Calculated properties

MS2 predicts that Mn2NCl (space group P3m1) (with the lattice vectors of Co2NCl) has a density of states within about 0.2 eV of the Fermi level of 0.277 states/eV per atom, a mean Fermi velocity of 2.379 10⁵ m/s, a spin polarisation near the Fermi level of -15.53 % and a largest spin moment on one atom of 3.276 μB. AM05 gives Heusler Co2MnGa (space group Fm-3m) a density of states within about 0.2 eV of the Fermi level of 0.606 states/eV per atom, a mean Fermi velocity of 1.858 10⁵ m/s, a spin polarisation near the Fermi level of 65.78 % and a largest spin moment on one atom of 2.597 μB. As measured, Co2MnGa (Fm-3m) has an ordered moment of 3 μB (L21, for Mn). DFT-PBE predicts that CoCuAl3 (space group P3m1) ((11-20) in-plane biaxial strain of +2%) has a density of states within about 0.2 eV of the Fermi level of 0.280 states/eV per atom. DFT-PBE gives Sn3Si5 (space group P3m1) a density of states within about 0.2 eV of the Fermi level of 0.208 states/eV per atom. DFT (r2SCAN) gives hexagonal close-packed Rh a density of states within about 0.2 eV of the Fermi level of 1.592 states/eV per atom and a mean Fermi velocity of 4.202 10⁵ m/s. r²SCAN+D3(BJ) predicts that SbGaNAs (space group Pmm2) has a density of states within about 0.2 eV of the Fermi level of 0.236 states/eV per atom and a mean Fermi velocity of 5.585 10⁵ m/s. LDA (VWN) gives Li3AuCl4 (space group I4/mmm) a density of states within about 0.2 eV of the Fermi level of 0.087 states/eV per atom. DFT-PBE predicts that Ti2NbVSi4 (space group Pmmm) ((001) in-plane biaxial strain of +1.5%) has a density of states within about 0.2 eV of the Fermi level of 0.596 states/eV per atom, an energy relative to the unstrained cell of 3.297 meV/atom and a mean in-plane stress, positive in tension of 2.354 GPa. PBE+rVV10L predicts that TaN (space group P63/mmc) (with the lattice vectors of ZrN) has a density of states within about 0.2 eV of the Fermi level of 0.293 states/eV per atom. DFT-PBE gives hexagonal CsCrCl3 (space group P63/mmc) (ferromagnetic configuration) a density of states within about 0.2 eV of the Fermi level of 0.635 states/eV per atom, a spin polarisation near the Fermi level of 100 % and a largest spin moment on one atom of 3.624 μB. Experimentally, CsCrCl3 (phase not stated) has an ordered moment of 3.2 μB (for Cr, neutron diffraction). DFT-PBEsol predicts that MgNb3 (space group Pm-3n) ((001) in-plane biaxial strain of +2%) has a density of states within about 0.2 eV of the Fermi level of 1.277 states/eV per atom, an energy relative to the unstrained cell of 1.345 meV/atom and a mean in-plane stress, positive in tension of 2.327 GPa. DFT (LDA) predicts that Pt3Se4Te2 (space group P3m1) has a density of states within about 0.2 eV of the Fermi level of 0.325 states/eV per atom. MS2 gives HfCoIr2Si4 (space group Pm) ((001) in-plane biaxial strain of +3%) a density of states within about 0.2 eV of the Fermi level of 0.308 states/eV per atom. DFT (r2SCAN) predicts that PdPtNi2Si4 (space group Pm) (uniaxial [010] strain of +3%) has a density of states within about 0.2 eV of the Fermi level of 0.236 states/eV per atom, an energy relative to the unstrained cell of 4.391 meV/atom and a uniaxial stress, positive in tension of 3.651 GPa. WC predicts that ordered CrHf0.5Zr0.5N2 (space group Cmmm) has a density of states within about 0.2 eV of the Fermi level of 0.358 states/eV per atom, a spin polarisation near the Fermi level of 20.09 % and a largest spin moment on one atom of 2.637 μB. DFT-PBE gives CeLaCo2Si2 (space group P4mm) (+0.5% biaxial strain in the (001) plane) (remark: doubtful) a density of states within about 0.2 eV of the Fermi level of 1.355 states/eV per atom and a spin polarisation near the Fermi level of 74.52 %. DFT-PBEsol predicts that GePbCSn (space group Pmm2) has a density of states within about 0.2 eV of the Fermi level of 0.333 states/eV per atom and a mean Fermi velocity of 6.524 10⁵ m/s. DFT-PBE predicts that YRu2Si2 (space group I4/mmm) has a density of states within about 0.2 eV of the Fermi level of 0.512 states/eV per atom. DFT-PBEsol predicts that HfC (space group Fm-3m) (on the lattice of TaC) has a density of states within about 0.2 eV of the Fermi level of 0.136 states/eV per atom, a shear modulus (Hill average) of 246.0 GPa, a Young's modulus (Hill average) of 609.8 GPa, an elastic constant C11 of 853.4 GPa, an elastic constant C12 of 158.3 GPa and an elastic constant C44 of 194.6 GPa. Measurements on unstrained HfC (B1 NaCl, Fm-3m) find a C11 of 500 GPa (298 K) and a C12 of 114 GPa (298 K). Measurements on unstrained HfC (Fm-3m) find a shear modulus of 195 GPa (room-temperature experiment of Brown et al. 1966), a Young's modulus of 410 GPa (reference value at or below room temperature) and a C44 of 180 GPa. DFT-PBE predicts that ZrTi3CrN5 (space group I4mm) has a density of states within about 0.2 eV of the Fermi level of 0.381 states/eV per atom, a spin polarisation near the Fermi level of -12.74 % and a largest spin moment on one atom of 2.087 μB. DFT-PBE gives SrRuO3 (space group Pm-3m) (with the lattice vectors of SrFeO3) a density of states within about 0.2 eV of the Fermi level of 0.589 states/eV per atom, a spin polarisation near the Fermi level of 4.69 % and a largest spin moment on one atom of 0.650 μB. In the lab, unstrained SrRuO3 (perovskite, Pnma) shows an ordered moment of 1.4 μB (for Ru, neutron diffraction). DFT (LDA) gives V6AsN2 (space group P312) (with the lattice vectors of V6PN2) a density of states within about 0.2 eV of the Fermi level of 0.734 states/eV per atom. DFT-PBEsol predicts that BaLa2Zr (space group P-6m2) has a density of states within about 0.2 eV of the Fermi level of 1.476 states/eV per atom. DFT-PBEsol predicts that cubic perovskite BiFeO3 has a density of states within about 0.2 eV of the Fermi level of 0.522 states/eV per atom, a spin polarisation near the Fermi level of -62.49 %, a largest spin moment on one atom of 2.238 μB and an energy relative to the C2/m structure of 67.72 meV/atom. In the lab, BiFeO3 (R3c) shows an ordered moment of 3.8 μB (for Fe, approximate).